## rhombohedral LaAlO3 (R-3c), H substituting for O, 1 in 24
MACE-MPA-0 (machine-learned potential) results
substitutional energy: 4.66 eV

## tetragonal copper bismuth sulfide (Cu3BiS4) (I-42m)
HSE03 results
electronic DOS in a window of about ±0.4 eV centered on the Fermi energy: 0.318 states/eV per atom

## trigonal lithium silver lutetium telluride (LiAg3Lu4Te8) (P-3m1)
PBEsol0 results
remark: doubtful: the result may owe much to the strain of another method's geometry
calculated VBM–CBM gap: 1.90 eV

## Fe3Co3Ni4 (P3m1)
r²SCAN results
electronic DOS in a window of about ±0.4 eV centered on the Fermi energy: 0.789 states/eV per atom
near-E_F spin polarization: -66.10 %
maximum site-projected spin moment: 2.810 Bohr magnetons

## cubic TiRhCoZn intermetallic (F-43m)
r²SCAN+rVV10 results
mean atomic volume: 12.8 A^3/atom

## Pd6AlSn2 (P-62m), (10-10) surface, 18.2 Å film
HSE results
electronic DOS in a window of about ±0.2 eV centered on the Fermi energy: 0.248 states/eV per atom

## hexagonal Sr5Mg intermetallic (P-62m), (10-10) surface plane, 6.1 Å thick film
HSE results
remark: doubtful: it includes the strain energy of another functional's geometry
surface energy γ: 0.39 J/m^2

## CsRbTe3 (Cc), Sb substituting for Te (5-fold site), 1 in 18
HSE results
remark: doubtful: it includes the strain energy of another functional's geometry
substitutional energy: 0.45 eV

## BeCu (Pm-3m)
HSE results
remark: doubtful: it includes the strain energy of another functional's geometry
ΔH_f: -0.06 eV/atom

## Zn7S4Te3 (R3m), In substituting for Zn (site 7 of 7), 1 in 21
HSE results
calculated widest band gap in the vicinity of the Fermi level: 0.804 eV
calculated highest occupied to lowest unoccupied eigenvalue gap: 0.000 eV

## (010) monoclinic ordered Cd0.75Zn0.25Se0.75Te0.25 surface (Cm), 4.3 Å thick film
r²SCAN results
calculated minimum direct band gap: 2.664 eV

## Sr3Al2Ge4 (C2/m), (110) surface, 7.9 Å film
MACE-MPA-0+D3(BJ) (machine-learned potential) results
surface energy γ: 0.89 J/m^2

## rock-salt SrS (Fm-3m), neutral H interstitial, 32-atom cell
GW (G0W0 from r²SCAN) results
calculated highest occupied to lowest unoccupied eigenvalue gap: 1.923 eV

## monoclinic AsOF (P21/c), P at the O position, P doping level: 12.5%
DD-r²SCANH results
remark: doubtful
calculated widest band gap in the vicinity of the Fermi level: 3.999 eV

## monoclinic tantalum tin sulfide (TaSnS4) (P21/m), sheet, 2-layer stack
r²SCAN+D3(BJ) results
average nearest-neighbor distance: 2.498 Å
thickness t measured between outermost atomic centres: 9.002 Å
average spacing between adjacent layers: 5.887 Å

## tetragonal strontium iridium gold carbide (Sr2IrAuC) (P4/mmm), Si at the C position, site fraction 1/6
HSE results
electronic DOS in a window of about ±0.4 eV centered on the Fermi energy: 0.288 states/eV per atom

## rhombohedral iron zinc oxide (FeZnO3) (R-3), Ga at the Zn position, site fraction 1/8
r²SCAN results
unit cell dimension a: 5.017 Å
unit cell dimension c: 13.68 Å
average distance from the dopant site to its 3 nearest neighbors: 1.934 Å
atomic volume change ΔΩ/Ω_0: -0.030 %

## Y2ScN3 (Immm)
r²SCAN+SOC results
ΔH_f: -1.99 eV/atom

## PbHfO3 (C2/m), (110) surface, 11.2 Å film
r²SCAN+rVV10 results
ionization potential (IP): 5.26 eV

## orthorhombic CsK2I2Br (Cmmm)
PET-OMat-S (machine-learned potential) results
ΔH_f: -1.67 eV/atom

## (001) orthorhombic GeO2 surface (Pnma), 12.2 Å thick film
r²SCAN+rVV10 results
conduction band minimum below the vacuum level: 6.45 eV

## TaNiGa (P-6m2), (11-20) surface, 10.3 Å film
GGA-PBEsol results
electron work function: 4.79 eV

## orthorhombic Ni5Ga6 intermetallic (Immm), (001) surface plane, 17.8 Å thick film
GGA-PBEsol results
surface energy γ: 1.36 J/m^2

## trigonal europium aluminum germanide (EuAl2Ge2) (P-3m1)
GGA-PBEsol results
unit cell dimension a: 4.208 Å
unit cell dimension c: 6.953 Å
D_calc: 5.468 g/cc
average nearest-neighbor distance: 2.637 Å
mean interatomic distance between europium and its 6 nearest neighbouring atoms: 3.025 Å
measured: a = 4.19, c = 7.27 Å (trigonal CaAl2Si2-type, single crystal, 4 K, single-crystal neutron diffraction)